Within DFT-PBE, V<sub>7</sub>CrAs<sub>2</sub>P<sub>4</sub> (space group Cmcm) is found to have a volume of 14 Å³ per atom.

Ba2FeTaO6 (space group P4/mmm) (+3% biaxial strain in the (001) plane) was studied in DFT-PBE (remark: not the ground state), where its volume equals 14 Å³ per atom.

Within Tersoff (force field), ordered Si<sub>0.5</sub>Ge<sub>0.5</sub> (space group I-4m2) is found to have a volume of 21 Å³ per atom.

Within DFT-PBEsol, sodium lanthanum titanate (space group P4/mmm) (-1.6% strain applied along the [110] axis) is found to have a volume of 11 Å³ per atom.

Within MACE-MPA-0 (machine-learned potential), Ta<sub>2</sub>NbMoC<sub>4</sub> (space group C2/m) (ε<sub>biax</sub> = -1.5% in the (100) plane) is found to have a volume of 11 Å³ per atom.

La<sub>2</sub>SnO<sub>4</sub> (space group I4/mmm) was studied in DFT-PBE, where its volume equals 17 Å³ per atom.

Within PBE+D3(BJ), CdSnO<sub>2</sub> (space group P2<sub>1</sub>/m) is found to have a volume of 17 Å³ per atom.

Within PET-MAD-S 1.6 (machine-learned potential), ZB gallium arsenide is found to have a volume of 23 Å³ per atom. Measurements on it find a volume of 22.59 Å³/atom (diffraction).

Within DFT-PBE, Bi<sub>2</sub>Mn<sub>2</sub>O<sub>3</sub>Se<sub>2</sub> (space group I4/mmm) (+2% strain applied along the [100] axis) (remark: not the ground state) is found to have a volume of 18 Å³ per atom.

Within MACE-MPA-0 (machine-learned potential), PbCdTe2 (space group I4/mcm) is found to have a volume of 31 Å³ per atom.

Within PBE+U, SrEu<sub>2</sub>In<sub>4</sub>Sn (space group Cmcm) is found to have a volume of 31 Å³ per atom.

Within DFT-PBE, ordered Ga<sub>0.75</sub>Al<sub>0.25</sub>N (space group P3m1) (-2.25% strain applied along the [0001] axis) is found to have a volume of 11 Å³ per atom.

Cd<sub>2</sub>LaTaN<sub>4</sub> (space group I-4m2) (under an applied pressure of 3 GPa) was studied in DFT-PBE, where its volume equals 14 Å³ per atom.

Within DFT-r2SCAN, cubic calcium zirconate (space group Pm-3m) is found to have a volume of 14 Å³ per atom. Experiment gives it a volume of 12.99 Å³/atom (diffraction).

Within EAM (force field), Zr<sub>2</sub>Al (space group I4/mcm) (ε<sub>biax</sub> = +1.6% in the (001) plane) is found to have a volume of 22 Å³ per atom.

stannite copper cadmium germanium selenide (ε<sub>biax</sub> = -2.4% in the (001) plane) was studied in DFT-r2SCAN, where its volume equals 23 Å³ per atom.